Calculated properties

Q: What does PET-OMat-S (machine-learned potential) give for Ag1 Cu5 Sb2 [Amm2, no. 38] ((001) biaxial strain, ε = +2%)?
A: The cell volume per atom is 16 Å3/atom.

Q: What does PBEsol give for As4 Ba3 Sn2 [P2_1/c, no. 14] (+2.4% [001] uniaxial strain)?
A: The calculated smallest direct gap is 0.680 eV.

Q: What does PBE give for Co1 Fe1 Mn2 [Pmm2, no. 25] (+1% [001] uniaxial strain) (remark: doubtful)?
A: The lattice parameter a is 2.461 Å, the b-axis lattice constant is 3.917 Å, the lattice constant c is 4.346 Å, the mass density is 8.905 g/cm^3, the mean nearest-neighbor separation is 2.421 Å and the shortest Mn–neighbor distance in the first coordination shell is 2.419 Å.

Q: What does optB88-vdW give for Ge1 Mg2 N4 Si1 [P2_1, no. 4]?
A: The CBM effective mass is 0.32 m₀.

Task: estimate the PBEsol result for Pt1 Si1 V1 [F-43m, no. 216].
Answer: net magnetic moment μ 0.3 μB per atom

Q: What does PBEsol give for Al1 Ga1 Li2 O4 [C2/m, no. 12]?
A: The bulk modulus K is 141 GPa.

Task: estimate the PBE result for MnMg2In [Fm-3m].
Answer: bulk modulus K 48 GPa

Task: estimate the PBEsol result for Al1 C2 Nb1 [P6_3mc, no. 186].
Answer: formation energy from the elements 0.1 eV atom⁻¹

Task: estimate the PBE result for Ba2 O6 Sn1 Zr1 [P4/mmm, no. 123].
Answer: formation energy from the elements -2.8 eV atom⁻¹

Task: estimate the PBE result for B2 C6 K1 [Amm2, no. 38] (+1% [010] uniaxial strain).
Answer: cell volume per atom 14 Å3/atom

Task: estimate the r²SCAN+rVV10 result for Fe3Se4 (triiron tetraselenide) [C2/m, no. 12] (spin-unpolarized) (remark: doubtful: it includes the strain energy of another functional's geometry).
Answer: relative energy vs. the run started from ferromagnetic order 196.4 meV per Fe atom

Q: What does PBEsol give for As5 In6 Sb1 [Cm, no. 8]?
A: The formation energy from the elements is -0.2 eV atom⁻¹.

Q: What does PBEsol give for Hg1 Na4 Sb2 [R-3m, no. 166]?
A: The formation energy from the elements is -0.3 eV atom⁻¹.

Q: What does PET-MAD-S 1.6 (machine-learned potential) give for Hf1 Si4 Ti3 [Pm, no. 6] ((001) biaxial strain, ε = +3%)?
A: The strain energy Es is 22.58 meV/atom and the average in-plane stress (σxx + σyy)/2 (tensile > 0) is 7.558 GPa.

Task: estimate the PBE result for Cu2 Pt1 [I4/mmm, no. 139].
Answer: DOS within ~0.2 eV of EF 0.367 states/eV per atom and Fermi-surface average of vF 7.928 10⁵ m/s

Task: estimate the PBE+D3(BJ) result for Al1 As1 Ga1 N1 [Pmm2, no. 25] (constrained to the GaAlNSb lattice).
Answer: DOS within ~0.2 eV of EF 0.275 states/eV per atom and Fermi-surface average of vF 7.323 10⁵ m/s

Q: What does r²SCAN+D3(BJ) give for AlB7N8 [Cm] (remark: doubtful)?
A: The direction-averaged hole mass mh (harmonic mean) is 1.069 m₀.

Q: What does PBEsol give for Cl6 K5 Rb1 [C2/m, no. 12]?
A: The CBM effective mass is 0.43 m₀.

Task: estimate the PBE result for Mn1 Rb1 Te2 [I-4m2, no. 119] ((001)-plane biaxial strain: +3%, cell clamped out of plane).
Answer: DOS within ~0.2 eV of EF 0.467 states/eV per atom, Fermi-surface average of vF 3.551 10⁵ m/s, spin polarization ratio near the Fermi energy 100 % and largest atomic spin magnetic moment 3.714 μB

Q: What does SevenNet-l3i5 (machine-learned potential) give for C4 Mo2 Si1 Ti1 [P3m1, no. 156] (10% unlike-species pairs, P3m1 ordering)?
A: The energy per atom referenced to the P3m1-ordered phase with 20% unlike pairs is 32.53 meV/atom.

Q: What does PBEsol give for rock-salt scandium nitride?
A: The bulk modulus K is 214 GPa.
In experiments on it, the bulk modulus is 221 GPa (powder, synchrotron XRD in a diamond anvil cell to 53.9 GPa).

Q: What does PBEsol give for Al2 B2 N3 Sb1 [P3m1, no. 156] (under 5 GPa pressure)?
A: The lattice parameter a is 3.084 Å, the lattice constant c is 10.45 Å, the mass density is 4.615 g/cm^3, the mean nearest-neighbor separation is 1.724 Å, the shortest Al–neighbor distance in the first coordination shell is 1.874 Å and the d_max from Al to its first coordination shell is 1.883 Å.

Q: What does LDA give for Ba1 Si4 Sr1 [P2/m, no. 10]?
A: The cell volume per atom is 23 Å3/atom.

Task: estimate the PBE result for beta-silicon nitride (-3% [1-100] uniaxial strain).
Answer: softest optical mode frequency at q = 0 (negative if unstable) 165.7 cm-1

Q: What does HSE06 give for GeSn5N8 [Pm]?
A: The calculated E_gap is 1.7 eV.

Task: estimate the LDA+U result for Mg1 O2 Zn1 [P4/mmm, no. 123] ((001) biaxial strain, ε = -3%).
Answer: cell volume per atom 9 Å3/atom

Q: What does PET-OMAD-S (machine-learned potential) give for Ge1 Si5 [Cm, no. 8] ((001) biaxial strain, ε = +1.2%)?
A: The strain energy Es is 3.469 meV/atom and the average in-plane stress (σxx + σyy)/2 (tensile > 0) is 2.047 GPa.

Q: What does PBE give for Ag1 Cd3 Co1 Ni3 [P4mm, no. 99]?
A: The net magnetic moment μ is 0.3 μB per atom.

Task: estimate the r2SCAN result for Cu1 In2 [P-3m1, no. 164].
Answer: cell volume per atom 21 Å3/atom

Task: estimate the PET-OMat-S (machine-learned potential) result for MgAl2O4 (magnesium aluminate) [Imma, no. 74] ((010) biaxial strain, ε = +2.4%).
Answer: softest optical mode frequency at q = 0 (negative if unstable) 211.8 cm-1

Task: estimate the PBEsol result for Mn2 Re1 Si1 [Fm-3m, no. 225].
Answer: bulk modulus K 310 GPa

Q: What does LDA give for Cu2 In1 O4 Sc1 [P2/m, no. 10]?
A: The formation energy from the elements is -2.0 eV atom⁻¹.